{"formula": "B4AlSb3As2", "sg": "Imm2", "case": "+1.5% uniaxial strain along [001]", "xc": "PET-MAD-S 1.6 (machine-learned potential)", "strain energy [meV per atom]": 1.689, "σ (uniaxial, tension positive) [GPa]": 2.039}
{"formula": "cubic LiBeZrAu", "sg": "F-43m, #216", "xc": "DFT-PBEsol", "polycrystalline Poisson's ratio ν (Hill average)": 0.324, "polycrystalline longitudinal elastic wave velocity v_l [km/s]": 4.667, "S-wave velocity of the polycrystalline material [km/s]": 2.383, "elastic-constant Debye temperature T_D [K]": 322.5}
{"formula": "Hf2VSe4Te2", "sg": "P3m1", "xc": "r2SCAN+D3(BJ)", "magnetization M [μ_B/atom]": 0.13}
{"formula": "hexagonal RbBC", "sg": "P6_3/mmc, #194", "xc": "PET-OMAD-S (machine-learned potential)", "atomic volume [Å³ per atom]": 12.5}
{"formula": "Ga2Sb", "sg": "P63/mmc", "xc": "rev-vdW-DF2", "DOS within ~0.4 eV of E_F [states/eV per atom]": 0.392, "highest Gamma-point phonon wavenumber of the calculated cell [cm^-1]": 133.4}
{"formula": "tetragonal Cs2HgSiSe4", "sg": "I-42m, #121", "xc": "DFT-HSE06", "lowest optical phonon frequency at Γ (imaginary shown as negative) [cm^-1]": 26.90}
{"formula": "alpha-CuInSe2", "case": "(110) in-plane biaxial strain of +2.4%", "xc": "DFT-r2SCAN", "lowest optical phonon frequency at Γ (imaginary shown as negative) [cm^-1]": 59.26}
{"formula": "LaAu2AgZn2", "sg": "P-3m1", "xc": "PBEsol+D3", "DOS within ~0.2 eV of E_F [states/eV per atom]": 0.470}
{"formula": "cubic In4LaY", "sg": "F-43m, #216", "xc": "HSEsol", "lowest optical phonon frequency at Γ (imaginary shown as negative) [cm^-1]": 42.90}
{"formula": "hexagonal Sc3GaC", "sg": "P6_3/mmc, #194", "xc": "MACE-MPA-0 (machine-learned potential)", "elastic stiffness constant C11 [GPa]": 174.4, "elastic stiffness constant C12 [GPa]": 37.82, "elastic stiffness constant C13 [GPa]": 15.50, "elastic stiffness constant C33 [GPa]": 99.17, "elastic stiffness constant C44 [GPa]": -4.55}
{"formula": "hexagonal CaAuSb", "sg": "P6_3mc, #186", "case": "-2.4% strain applied along the [1-100] axis", "xc": "GAM", "remark": "doubtful: this method may have relaxed the cell to another structure than the given one", "atomic volume [Å³ per atom]": 27.1, "experiment": "unstrained CaAuSb (P63/mmc): volume = 23.85 Å³/atom (diffraction)"}
{"formula": "tetragonal ordered GaAs0.25P0.25Sb0.5", "sg": "I-4, #82", "case": "+1.5% strain applied along the [100] axis", "xc": "DFT-PBEsol", "calculated minimum direct band gap [eV]": 0.382}
{"formula": "trigonal KNaAsH", "sg": "P3m1, #156", "xc": "r2SCAN+D3(BJ)-ATM", "lowest optical phonon frequency at Γ (imaginary shown as negative) [cm^-1]": 65.58, "relative permittivity ε_r (electronic contribution, averaged over directions)": 4.634, "zero-frequency electronic refractive index (directional average)": 2.153}
{"formula": "Ag2Al2Se3Te", "sg": "C2", "xc": "DFT-r2SCAN", "hole effective mass (harmonic mean over directions) [m_0]": 0.424, "highest Gamma-point phonon wavenumber of the calculated cell [cm^-1]": 353.5}
{"formula": "tetragonal SrLa2InN", "sg": "P4/mmm, #123", "xc": "PET-MAD-S 1.6 (machine-learned potential)", "atomic volume [Å³ per atom]": 27.2}
{"formula": "tetragonal HfO2", "case": "under +3.6% shear between [001] and [110]", "xc": "DFT (LDA)", "remark": "without LO-TO splitting", "maximum zone-center phonon frequency (no LO-TO splitting) [cm^-1]": 678, "experiment": "unstrained HfO2 (P21/c): highest zone-centre phonon = 773 cm⁻¹ (Raman scattering)"}
{"formula": "cubic ZrFe2Ga", "sg": "Fm-3m, #225", "xc": "DFT-r2SCAN", "E_f [eV per atom]": -0.09}
{"formula": "tetragonal RhPd5", "sg": "P4/mmm, #123", "xc": "PET-OMat-S (machine-learned potential)", "remark": "without LO-TO splitting", "maximum zone-center phonon frequency (no LO-TO splitting) [cm^-1]": 216}
{"formula": "tetragonal Y3Pt2Ga", "sg": "P4/mmm, #123", "xc": "DFT (LDA)", "DOS within ~0.2 eV of E_F [states/eV per atom]": 0.630}
{"formula": "tetragonal ordered CdSe0.5Te0.5", "sg": "P-4m2, #115", "case": "-2.25% uniaxial deformation along [001], cell otherwise fixed", "xc": "DFT (LDA)", "calculated band-gap energy [eV]": 0.42}
{"formula": "ε-In2S3", "case": "(10-10) in-plane biaxial strain of +0.5%", "xc": "DD-r2SCANH", "calculated minimum direct band gap [eV]": 1.948, "experiment": "unstrained In2S3 (β, I41/amd): smallest direct gap = 2.0 eV (300 K, optical)"}
{"formula": "monoclinic CO2", "sg": "C2, #5", "xc": "DFT-HSE06", "calculated minimum direct band gap [eV]": 10.11}
{"formula": "MgHg2ZnTe4", "sg": "R3m", "xc": "DFT-HSE06", "calculated minimum direct band gap [eV]": 0.743, "hole effective mass (harmonic mean over directions) [m_0]": 0.161}
{"formula": "tetragonal ordered Mg0.5Cd0.5PbP2", "sg": "I-4, #82", "xc": "DFT-HSE06", "E_f [eV per atom]": -0.07}